Computed values

PET-OMat-S (machine-learned potential) run on EuOH [R3̄m, no. 166], (0001) biaxial strain, ε = -3% finished: cell volume per atom = 13.5 Å³ per atom
PET-OMat-S+D3(BJ) (machine-learned potential) run on ordered In₀.₇₅Ga₀.₂₅As₀.₅Sb₀.₅ [Cm, no. 8] finished: cell volume per atom = 30.2 Å³ per atom
DFT (PBEsol) run on TaPd₃Si₂ [P4/mmm, no. 123] finished: cell volume per atom = 14.4 Å³ per atom
DFT (PBEsol) run on SrPdCuGe₂ [I4̄m2, no. 119], P = 12 GPa finished: cell volume per atom = 16.9 Å³ per atom
PET-MAD-S 1.6 (machine-learned potential) run on BeSO4 [I-4] finished: cell volume per atom = 11.6 Å³ per atom; vs expt.: volume 11.59 Å³/atom (diffraction)
PET-OMat-S (machine-learned potential) run on CaMg2Al2Se6 [P1] finished: cell volume per atom = 28.8 Å³ per atom
hybrid DFT (HSE06) run on Co₂NiSi₃P₆ [C2, no. 5], (010) biaxial strain, ε = +2.4% finished: cell volume per atom = 16.6 Å³ per atom
MACE-MPA-0 (machine-learned potential) run on Sn₃PbGe₈ [Cm, no. 8] finished: cell volume per atom = 27.4 Å³ per atom
PET-MAD-S 1.6 (machine-learned potential) run on ordered InP₀.₇₅As₀.₂₅ [Amm2, no. 38] finished: cell volume per atom = 26.4 Å³ per atom
optB86b-vdW run on CaZnO₂ [P3₁21, no. 152] finished: cell volume per atom = 13.9 Å³ per atom
DFT (PBEsol) run on ZnCo₂Ga [Fm3̄m, no. 225] finished: cell volume per atom = 11.3 Å³ per atom
PET-MAD-S 1.6 (machine-learned potential) run on ordered Si₀.₇₅Ge₀.₂₅ [C2/m, no. 12] finished: cell volume per atom = 20.8 Å³ per atom
DFT (LDA) run on CsKZrF₆ [P312, no. 149], (101̄0) biaxial strain, ε = -3% finished: cell volume per atom = 20.5 Å³ per atom
DFT (PBEsol) run on Au3Ni2In [P-6m2] finished: cell volume per atom = 15.5 Å³ per atom
DFT (LDA) run on MgYCuAsP [Cm, no. 8] finished: cell volume per atom = 18.8 Å³ per atom
DFT (r2SCAN) run on GaAl₃BAs₅ [R3m, no. 160], (0001) biaxial strain, ε = -0.75% finished: cell volume per atom = 20.9 Å³ per atom
DFT (r2SCAN) run on tetragonal PdO [P42/mmc], +3% uniaxial strain along [001] finished: cell volume per atom = 12.6 Å³ per atom; vs expt.: unstrained PdO (P42/mmc): volume 12.23 Å³/atom (diffraction)
DFT (r2SCAN) run on CaNiCuSi₂ [I4̄m2, no. 119] finished: cell volume per atom = 15.6 Å³ per atom
DFT (PBEsol) run on B-V₂O₅ [C2/c, no. 15], (010) biaxial strain, ε = +1.5% finished: cell volume per atom = 10.3 Å³ per atom; vs expt.: unstrained V2O5 (Pmmn): volume 12.91 Å³/atom (diffraction)
TM run on Ga₂SiTe [I4̄2d, no. 122] finished: cell volume per atom = 25.2 Å³ per atom
DFT (PBEsol) run on rocksalt PbSe, (110) biaxial strain, ε = -2.4% finished: cell volume per atom = 27.6 Å³ per atom; vs expt.: unstrained PbSe (Fm-3m): volume 28.71 Å³/atom (diffraction)
AM05 run on NbPtCu₄ [F4̄3m, no. 216] finished: cell volume per atom = 12.6 Å³ per atom
PET-OMat-S (machine-learned potential) run on TiPdGe [F-43m] finished: cell volume per atom = 17.6 Å³ per atom; vs expt.: TiPdGe (P-62m): volume 15.52 Å³/atom (293 K, diffraction)
MACE-MPA-0 (machine-learned potential) run on TiNbCN [Pmm2, no. 25] finished: cell volume per atom = 10.9 Å³ per atom